Simulation summary

Crystal; Symmetry; Case; expt.; Theory; Remark; Result
Ta2NbAsO10; Pm, #6; -; -; PBE; -; average nearest-neighbor distance at the 5-coordinate As site 1.877 Å
TaNbSi2; R-3m, #166; -; -; r2SCAN; -; "unit-cell parameter a 3.633 Å; unit-cell edge length c 17.76 Å; crystal density 8.099 g cm⁻³; average nearest-neighbour interatomic distance 2.565 Å"
FeAlO3; R32, #155; at 4 GPa; -; r2SCAN+rVV10; -; highest spin magnetic moment among all atomic sites 3.743 μB
CuAu-ordered InGaSb2; P-4m2; +1% biaxial strain in the (001) plane; -; rSCAN; without LO-TO splitting; top zone-centre optical mode 203 1/cm
SrTi2GeO6; P4/mmm, #123; at 6 GPa; -; mBJ; doubtful; hole effective mass (harmonic mean over directions) 1.385 m_e
NaSrNiO3; Cmce, #64; -; -; PBE+U; -; magnetic moment 0.00 μB per atom
Cd7SSe3Te3; Cm; -; -; r2SCAN; -; formation energy -0.52 eV/atom
ZrS2 (zirconium disulfide); -; 2D form; -; LDA; -; mean 2D Young's modulus 80.32 N/m
SnGe; C2/m, #12; +4.5% biaxial strain in the (010) plane, other dimensions held; -; PET-OMat-S (machine-learned potential); -; "E_strained − E_unstrained 30.42 meV per atom; direction-averaged in-plane stress σ_ip (positive for tension) 3.337 GPa"
NbHfTe4; P-6m2; -; -; PET-OMat-S (machine-learned potential); doubtful: it includes the strain energy of another functional's geometry; formation energy -0.55 eV/atom
CdSnO2; P4mm, #99; -; -; vdW-DF2; -; formation energy -1.28 eV/atom
GeSi2N4; P2_1/m, #11; -1.6% uniaxial strain along [010]; -; PBEsol; -; "unit-cell parameter a 7.768 Å; lattice parameter b 2.917 Å; unit-cell edge length c 7.799 Å; crystal density 3.998 g cm⁻³; average nearest-neighbour interatomic distance 1.745 Å; minimum distance from N to its nearest neighbors 1.732 Å"
MgCdZn2Te4; Cm, #8; +2.25% biaxial strain in the (001) plane, other dimensions held; -; PBE+D3(BJ); -; m_e* 0.10 m_e
Zr4Co7Ge6; Im-3m; +1% uniaxial strain along [001], other dimensions held; -; r2SCAN; -; "N(E) within ~0.4 eV of E_F 0.443 states/eV per atom; E_strained − E_unstrained 1.328 meV per atom; uniaxial normal stress (compression negative) 2.954 GPa"
Pt2SnSi; Pmn21; -; -; PET-OMAD-S (machine-learned potential); -; formation energy -0.63 eV/atom
La2RuAlO6; R-3, #148; -; -; PBE; -; volume per atom 11.9 Å³/atom
Cd2BiAsS6; P312, #149; -; -; PET-MAD-S 1.6 (machine-learned potential); -; volume per atom 25.2 Å³/atom
cubic perovskite strontium titanate; -; started as Pm-3m; volume 11.91 Å³/atom (diffraction); MACE-MPA-0 (machine-learned potential); -; volume per atom 12.3 Å³/atom
L11 NiCu; -; -; -; EAM (force field); -; volume per atom 11.3 Å³/atom
NbRu2Al; Fm-3m, #225; at 4.5 GPa; NbRu2Al (Fm-3m) at ambient pressure: volume 14.43 Å³/atom (diffraction); RPBE; -; volume per atom 14.7 Å³/atom
Ti3W3SiGe2; P-62m, #189; -; -; r2SCAN; -; density of states at the Fermi level 0.772 states/eV per atom
YAg3B; Pm-3m, #221; -; -; r2SCAN; -; "crystal density 7.899 g cm⁻³; average nearest-neighbour interatomic distance 2.417 Å; unit-cell parameter a 4.465 Å; average nearest-neighbor distance at the 2-coordinate Ag site 2.232 Å"
rock-salt ScN; Fm-3m; on the lattice of HfN; -; AM05; -; N(E) within ~0.2 eV of E_F 0.027 states/eV per atom
zinc-blende SiGe; F-43m, #216; +1.6% biaxial strain in the (001) plane; -; PBEsol; -; "crystal density 3.861 g cm⁻³; average nearest-neighbour interatomic distance 2.414 Å; minimum distance from Ge to its nearest neighbors 2.414 Å; longest center-to-vertex distance in the Ge coordination polyhedron 2.414 Å; ε_zz (z normal to the (001) plane) -1.220 %"
CdBrI; -; sheet, +0.8% biaxial strain in its plane; -; PBEsol; -; lowest zone-centre optic mode frequency (negative when imaginary) 61.51 1/cm
ZnGeN2 (zinc germanium nitride); R3m, #160; +2% uniaxial strain along [0001], other dimensions held; -; PET-OMAD-S+D3(BJ) (machine-learned potential); -; "E_strained − E_unstrained 4.272 meV per atom; uniaxial normal stress (compression negative) 6.054 GPa"
Ga4NPSb2; R3m; -; -; MS2; -; volume per atom 21.7 Å³/atom
Cr6IrPd; P-6m2, #187; -; -; r2SCAN; -; N(E) within ~0.2 eV of E_F 1.353 states/eV per atom
Pb2SSe; P4/nmm, #129; +1.5% biaxial strain in the (001) plane, other dimensions held; -; PBEsol; doubtful: the gap is so narrow that the bands may be inverted; hole effective mass (harmonic mean over directions) 0.115 m_e
NiSnO2Cl2; -; 2D form, +1.5% uniaxial strain along a shortest lattice vector; -; HSEsol; -; highest spin magnetic moment among all atomic sites 1.664 μB
La2Bi; I4/mmm; +2.25% biaxial strain in the (001) plane; -; PBE; -; N(E) within ~0.2 eV of E_F 1.384 states/eV per atom
Ru2Co3Ni3; P4mm, #99; -; -; SevenNet-0 (machine-learned potential); -; lowest zone-centre optic mode frequency (negative when imaginary) 109.4 1/cm